Calculated properties

According to rSCAN, Zr2Ta3Ir intermetallic [R-3m] has a density of states within about 0.2 eV of the Fermi energy of 0.395 states/eV per atom. At the DFT (r2SCAN) level, InAlAsSb [Pmm2] (at 1 GPa) shows a cell volume per atom of 28.3 A^3/atom. According to LC-ωPBE, MgAs2O4 [C2/m] has a computed energy gap of 9.50 eV. At the hybrid DFT (HSE06) level, SrGe5Te6 [C2/m] shows a computed energy gap of 1.11 eV. According to DFT (PBEsol), Ti3W5 intermetallic [Pmm2] has a cell volume per atom of 15.9 A^3/atom. At the SevenNet-0 (machine-learned potential) level, ScBiAs2O8 [Pnc2] shows a vt (polycrystal) of 2.501 km s⁻¹ and a ΘD (elastic) of 362.4 K. According to DFT (r2SCAN), Hf2N2S [P-3m1] (under an applied pressure of 6 GPa) has a lattice parameter a of 3.537 angstrom, a c of 6.317 angstrom, a crystallographic density Dx of 10.12 g/cm3, an average distance from each atom to its closest neighbor of 2.225 angstrom, a smallest first-neighbour distance of sulfur of 2.764 angstrom and a first-shell S bond distance (max.) of 3.080 angstrom. At the DFT (LDA) level, HfZrS3Se [Pm] (+2% uniaxial strain along [001]) shows a cell volume per atom of 21.8 A^3/atom. At the r²SCAN+SOC level, the barium gold silicide BaAuSi3 [I4mm] shows a density of states within about 0.2 eV of the Fermi energy of 0.226 states/eV per atom. According to DFT (PBEsol), delafossite AgInO2 [R-3m] has a compression modulus of 124 GPa. According to rev-vdW-DF2, AlB3N4 [Cm] (under uniaxial strain of +1.6% in the [100] direction) has an elastic strain energy of 1.243 meV atom⁻¹ and a uniaxial stress (tension positive) of 2.939 GPa. According to optB88-vdW, ilmenite-type LN [R-3] ((11-20) in-plane biaxial strain of -1%) has a computed direct gap Eg,dir of 3.780 eV. In experiments on unstrained LiNbO3 (R3c), the smallest direct gap is 3.8 eV (single crystal, optical absorption). According to DFT (PBEsol), Al2CO [P-4m2] has a ΘD (elastic) of 813.1 K. At the r²SCAN+D3(BJ)-ATM level, the magnesium cadmium zinc selenide MgCd2Zn3Se6 [P3m1] shows an electron effective mass of 0.13 mₑ. At the DFT (PBEsol) level, ordered Rb3Au2Br0.5Cl0.5 [I4/mmm] (remark: without LO-TO splitting) shows a highest optical phonon frequency at Γ of 112 cm^-1. At the hybrid DFT (HSE06) level, Sn6SeTe5 [C2/m] shows a computed energy gap of 0.24 eV. According to r²SCANh, c-boron phosphide (under uniaxial strain of -3.6% in the [001] direction) has a computed direct gap Eg,dir of 3.818 eV, an elastic strain energy of 16.49 meV atom⁻¹ and a uniaxial stress (tension positive) of -12.37 GPa. In the lab, BP (F-43m) shows a smallest direct gap of 4.25 eV (film, photo- and electroreflectance). At the DFT (PBEsol) level, the zirconium chromium nitride ZrCrN [P4/nmm] shows a compression modulus of 258 GPa. According to DFT (r2SCAN), strontium orthogermanate [Ama2] has a first-shell O bond distance (max.) of 1.773 angstrom. According to WC, the strontium magnesium nitride Sr3MgN [Pm-3m] has a density of states within about 0.2 eV of the Fermi energy of 0.763 states/eV per atom. At the r²SCAN+D3(BJ) level, Ca2MgSnN [P4/mmm] shows a ΔEf of -0.88 eV atom⁻¹. According to hybrid DFT (HSE06), the lanthanum nickel iodide La2Ni2I [P-6m2] (remark: doubtful: it includes the strain energy of another functional's geometry) has a ΔEf of -0.79 eV atom⁻¹. According to EAM (force field), MgAgAl4 intermetallic [C2/m] ((001) in-plane biaxial strain of +1.6%) (remark: without LO-TO splitting) has a highest optical phonon frequency at Γ of 324 cm^-1. According to evGW0@r²SCAN, cristobalite-type boron arsenate ((110) in-plane biaxial strain of -1.2%) has a computed direct gap Eg,dir of 8.798 eV. According to DFT (r2SCAN), LaYCu2Ga6 intermetallic [Amm2] has a cell volume per atom of 18.3 A^3/atom. At the SevenNet-0 (machine-learned potential) level, the strontium palladium platinum oxide Sr2PdPtO6 [P312] shows a cell volume per atom of 15.9 A^3/atom. According to MACE-MPA-0 (machine-learned potential), TiMo2 intermetallic [Fd-3m] has a modulus of rigidity (Hill average) of 72.15 GPa, a Hill-averaged Young's modulus of 193.9 GPa, a second-order elastic constant C11 of 278.4 GPa, a second-order elastic constant C12 of 171.6 GPa, a second-order elastic constant C44 of 88.27 GPa and a Γ-point frequency of the computational cell's topmost phonon branch of 246.2 cm^-1. According to M06, Bi3O4Br [P4/mmm] has a strong optical absorption onset E_onset at 10 μm⁻¹ of 4.567 eV, an optical reflectivity at a wavelength of 589 nm of 16.26 %, a real refractive index (589 nm) of 2.351, an extinction coefficient k at 589 nm of 0.000, a real refractive index (193 nm) of 2.867 and an extinction coefficient k at 193 nm of 1.396. At the DFT (r2SCAN) level, SbGa2Al3As6 [P3m1] (remark: without LO-TO splitting) shows a highest optical phonon frequency at Γ of 360 cm^-1. At the DFT (PBEsol) level, CaNb2O6 [C2/m] (-1% biaxial strain in the (001) plane) shows a lowest optical phonon frequency at Γ (imaginary shown as negative) of 142.4 cm^-1, an orientationally averaged electronic relative permittivity εr,∞ of 4.294 and a directionally averaged long-wavelength refractive index of 2.072. When CaNb2O6 (fersmite, Pbcn) is measured, the refractive index is 2.07 (at 589 nm, least principal value, natural mineral, about 6 wt% rare-earth oxides and 2 wt% TiO2). At the DFT (PBEsol) level, ScRuCoIn intermetallic [F-43m] shows a cell volume per atom of 15.3 A^3/atom. At the hybrid DFT (HSE06) level, the francium lanthanum oxide FrLaO2 [P6_3/mmc] shows a computed energy gap of 4.13 eV.